Calculated properties

Task: estimate the EAM (force field) result for monoclinic CuAl$_{2}$ [P2/m].
Answer: atomic volume 15.2 Å³ per atom
Measurements on CuAl2 (I4/mcm) find a volume of 14.96 Å³/atom (diffraction).

Q: What does PET-OMAD-S (machine-learned potential) give for tetragonal PtIr [P4/mmm]?
A: The atomic volume is 14.5 Å³ per atom.

Q: What does EAM (force field) give for Cu4AgAl [Pm]?
A: The atomic volume is 13.8 Å³ per atom.

Q: What does PBE+D3 give for CuAgZn4In2Se8 [Amm2]?
A: The atomic volume is 24.5 Å³ per atom.